{"compound": "monoclinic Sr2Ge3Se8", "space_group": "C2/m", "method": "DFT (r2SCAN)", "E_f [eV atom⁻¹]": -0.7}
{"compound": "BiGaAs2", "space_group": "R3m", "method": "PET-OMat-S (machine-learned potential)", "remark": "doubtful: it includes the strain energy of another functional's geometry", "E_f [eV atom⁻¹]": 0.1}
{"compound": "MnHgF2", "space_group": "C2/m", "method": "DFT (r2SCAN)", "remark": "doubtful: it includes the strain energy of another functional's geometry", "E_f [eV atom⁻¹]": -2.1}
{"compound": "monoclinic Al2TaNbO8", "space_group": "Cm", "method": "DFT (r2SCAN)", "E_f [eV atom⁻¹]": -3.2}
{"compound": "monoclinic CrGeF4", "space_group": "C2/c", "method": "hybrid DFT (HSE06)", "remark": "not the ground state; doubtful: it includes the strain energy of another functional's geometry", "E_f [eV atom⁻¹]": -2.3}
{"compound": "hexagonal In2SnN", "space_group": "P63/mmc", "method": "DFT (PBEsol)", "E_f [eV atom⁻¹]": 0.2}
{"compound": "cubic SrGeH6", "space_group": "Fm-3m", "method": "hybrid DFT (HSE06)", "E_f [eV atom⁻¹]": 0.1}
{"compound": "orthorhombic Nb4N3", "space_group": "Cmmm", "method": "hybrid DFT (HSE06)", "remark": "doubtful: it includes the strain energy of another functional's geometry", "E_f [eV atom⁻¹]": -1.1}
{"compound": "tetragonal K2CP2", "space_group": "I4/mmm", "method": "DFT (r2SCAN)", "E_f [eV atom⁻¹]": -0.2}
{"compound": "orthorhombic K2Li2TiSe4", "space_group": "C222", "method": "DFT (r2SCAN)", "E_f [eV atom⁻¹]": -1.5}
{"compound": "orthorhombic Pt2FeSi", "space_group": "Fmmm", "method": "DFT (PBEsol)", "E_f [eV atom⁻¹]": -0.5}
{"compound": "orthorhombic SrCoIn", "space_group": "Pnma", "method": "DFT (PBEsol)", "E_f [eV atom⁻¹]": 0.0}
{"compound": "SrSc2S4", "space_group": "I422", "method": "hybrid DFT (HSE06)", "E_f [eV atom⁻¹]": -1.9}
{"compound": "hexagonal FeCo7", "space_group": "P-6m2", "method": "AM05", "remark": "doubtful: it includes the strain energy of another functional's geometry", "E_f [eV atom⁻¹]": 0.0}
{"compound": "orthorhombic Pb3SnS2Se2", "space_group": "Pmm2", "method": "hybrid DFT (HSE06)", "E_f [eV atom⁻¹]": -0.5}
{"compound": "rhombohedral CsBr3", "space_group": "R-3m", "method": "DFT (r2SCAN)", "E_f [eV atom⁻¹]": -1.2, "measured": "CsBr3 (Pnma): formation enthalpy -432.6 kJ/mol (298.15 K, National Bureau of Standards evaluation of measurements)"}